DFT results

According to PET-OMAD-S (machine-learned potential), cubic LaSc₃As₄ (space group Pm3̄m, no. 221) has a polycrystalline transverse sound velocity of 2.566 km/s and a Debye temperature from elastic wave velocities of 301.5 K.
Measurements on LiI (Fm-3m) find a highest zone-centre phonon of 144 cm⁻¹ (film, far-infrared transmission). At the DFT-LDA level, cubic lithium iodide (space group Fm3̄m, no. 225) (remark: without LO-TO splitting) shows a highest optical phonon frequency at Γ of 173 cm-1.
Measurements on unstrained ZrTe (P-6m2) find a volume of 23.68 Å³/atom (diffraction). At the r²SCAN level, hexagonal zirconium monotelluride (space group P6̄m2, no. 187) (+1.2% axial strain in the [0001] direction) shows a volume per atom of 24.3 A^3/atom.
According to r²SCAN, half-Heusler TiCoSb (space group F-43m) (at 8 GPa) has a volume per atom of 16.0 A^3/atom.
At the WC level, Hf2TiN3 (space group P-3m1) shows an average DOS within approximately ±0.2 eV of the Fermi level of 0.332 states/eV per atom.
Experiment gives ScAs (Fm-3m) at ambient pressure a volume of 20.39 Å³/atom (diffraction). According to MACE-MPA-0 (machine-learned potential), rock-salt scandium arsenide (under 4 GPa pressure) has a volume per atom of 19.8 A^3/atom.
In experiments on MgO (Fm-3m), the electron mobility is 10 cm²/(V s). In experiments on MgO (rocksalt, Fm-3m), the electron mobility is 10 cm²/(V s) (300 K, Hall mobility). According to PBEsol on HSE06 bands + SOC, wurtzite MgO (space group P63mc) has an electron mobility (directional average, 300 K) of 105.2 cm²/(V s), a μ_n (⊥ c, T = 300 K) of 126.7 cm²/(V s) and a c-axis component of the electron mobility tensor at 300 K of 62.31 cm²/(V s).
Measurements on Cu3SbS4 (I-42m) find a formation enthalpy of -248 kJ/mol (powder, 298 K, EMF). At the GGA-PBEsol level, famatinite (Cu₃SbS₄) shows a formation energy from the elements of -0.27 eV per atom.
Measurements on NaF (Fm-3m) find a shear modulus of 30.7 GPa, a Young's modulus of 77 GPa (cubic, polycrystal, 293 K), a C11 of 97 GPa (295 K), a C12 of 23.8 GPa (NaCl type, single crystal, 300 K, adiabatic) and a C44 of 28.1 GPa (cubic, single crystal, 298 K). According to GGA-PBEsol, rock-salt NaF (space group Fm-3m) has a Hill shear modulus of 32.03 GPa, an E_VRH of 79.08 GPa, a C11 of 105.0 GPa, a C12 of 21.86 GPa and a C44 of 26.88 GPa.
In the lab, LaPt2 (Fd-3m) shows a volume of 19.58 Å³/atom (diffraction). At the PET-OMat-S (machine-learned potential) level, C15 LaPt₂ shows a volume per atom of 20.2 A^3/atom.
According to GGA-PBEsol, orthorhombic HfPdSi (space group Pnma, no. 62) has a bulk modulus K of 186 GPa.
At the GGA-PBE level, cubic ordered Sr₀.₂₅Ca₀.₇₅ (space group Pm3̄m, no. 221) (remark: doubtful: the average over energy may be far from the value at the Fermi level itself, and can even change the other way) shows an average DOS within approximately ±0.4 eV of the Fermi level of 1.199 states/eV per atom.